With hybrid DFT (HSE06), we obtain for KNi₂F₈ (P-1) a HSE06 band gap of 1.93 eV.
Calculations on Li₂Ni₄TiO₈ (P-1) with hybrid DFT (HSE06) yield a HSE06 band gap of 1.61 eV.
With hybrid DFT (HSE06), we obtain for Rb₂NiMn₂O₆ (C2/m) a HSE06 band gap of 3.01 eV.
Calculations on potassium hexafluoroplatinate(V) (KPtF₆) (R-3) with hybrid DFT (HSE06) yield a HSE06 band gap of 1.32 eV.
With hybrid DFT (HSE06), we obtain for CsVO₂ (I-42d) a HSE06 band gap of 1.58 eV.
With hybrid DFT (HSE06), we obtain for Sr₂FeRhO₆ (P4/mmm) a HSE06 band gap of 0.00 eV.
Calculations on rhombohedral iron(III) fluoride with hybrid DFT (HSE06) yield a HSE06 band gap of 5.45 eV.
With hybrid DFT (HSE06), we obtain for Na₂Mn₂CuP₂Cl (P4/nmm) a HSE06 band gap of 0.71 eV.
With hybrid DFT (HSE06), we obtain for manganese sulfate (MnSO₄) (Pmn2₁) a HSE06 band gap of 6.11 eV.
With hybrid DFT (HSE06), we obtain for AuVF₇ (P1) a HSE06 band gap of 1.49 eV.
Calculations on KCo₃CrS₅ (R3m) with hybrid DFT (HSE06) yield a HSE06 band gap of 2.05 eV.
Calculations on He₂CoFeF₆ (P2/m) with hybrid DFT (HSE06) yield a HSE06 band gap of 3.98 eV.
With hybrid DFT (HSE06), we obtain for CrSiO₄ (I4₁md) a HSE06 band gap of 0.95 eV.
Calculations on MnCuP (Pnma) with hybrid DFT (HSE06) yield a HSE06 band gap of 0.48 eV.
Calculations on vanadium(III) oxyfluoride (VOF) (Pmn2₁) with hybrid DFT (HSE06) yield a HSE06 band gap of 2.21 eV.
Calculations on MnThF₆ (Pmn2₁) with hybrid DFT (HSE06) yield a HSE06 band gap of 6.98 eV.
With hybrid DFT (HSE06), we obtain for double perovskite Sr₂CoIrO₆ (C2/m) a HSE06 band gap of 1.29 eV.
Calculations on TlU2O6 (Cmme) with hybrid DFT (HSE06) yield a HSE06 band gap of 2.83 eV.
Calculations on double perovskite LiSr₂ReO₆ (I4/m) with hybrid DFT (HSE06) yield a HSE06 band gap of 3.29 eV.
Calculations on monoclinic trirutile CrTa₂O₆ with hybrid DFT (HSE06) yield a HSE06 band gap of 1.23 eV.
Calculations on 2H-barium cobaltite with hybrid DFT (HSE06) yield a HSE06 band gap of 2.59 eV.
When LiNiO2 (R-3m) is measured, the band gap is 0.4 eV (powder). Calculations on lithium nickel oxide (LiNiO₂) (P2₁/c) with hybrid DFT (HSE06) yield a HSE06 band gap of 2.17 eV.
Calculations on CuVSe₂ (I-42d) with hybrid DFT (HSE06) yield a HSE06 band gap of 1.12 eV.
Calculations on manganese(III) fluoride (MnF₃) (P312) with hybrid DFT (HSE06) yield a HSE06 band gap of 1.70 eV.